Calculated properties

We ran r²SCAN+rVV10 on Cu(NO3)2 in Cmce, #64 and found that its volume per atom is 16 Å3/atom. In the lab, Cu(NO3)2 (Pmn21) shows a volume of 12.92 Å³/atom (diffraction).
We ran r²SCAN+U on MnFe2O2F4 in Pbcn and found that its E_f is -2.4 eV per atom.